Sc3AlInN5 (space group Cmcm) by DFT-PBE -> volume 11.3 Å³ per atom
CsRbCd8As6 (space group P2/m) by PET-OMAD-S (machine-learned potential) -> volume 27.0 Å³ per atom
tetragonal CsKCl2 (space group P4/mmm, #123) by DFT (LDA) -> volume 28.2 Å³ per atom
trigonal SnGe2SeTe2 (space group P3m1, #156) by PET-MAD-S 1.6 (machine-learned potential) -> volume 28.3 Å³ per atom
monoclinic Li2ZnGe2O6 (space group P2, #3) by RPBE -> volume 15.3 Å³ per atom
In2PSb (space group R3m) by PET-OMat-S (machine-learned potential) -> volume 31.4 Å³ per atom
NaSnP (space group P63mc) by DFT (LDA) -> volume 24.2 Å³ per atom
trigonal Ge2Sb2Se5 (space group P-3m1, #164) by rev-vdW-DF2 -> volume 25.1 Å³ per atom
WMnCo2P2 (space group Pmn21) by SevenNet-l3i5 (machine-learned potential) -> volume 11.8 Å³ per atom
Sb2SeTe2 (space group C2/m) by DFT-PBEsol -> volume 29.8 Å³ per atom; vs experiment: Sb2SeTe2 (R-3m): volume = 30.32 Å³/atom (302 K, diffraction)
orthorhombic SrCaSi (space group Pnma, #62) by PET-OMAD-S (machine-learned potential) -> volume 29.2 Å³ per atom; vs experiment: volume = 30.63 Å³/atom (diffraction)
tetragonal CeCu2SiGe (space group I4mm, #107) by CHGNet 0.3.0 (machine-learned potential) -> volume 17.0 Å³ per atom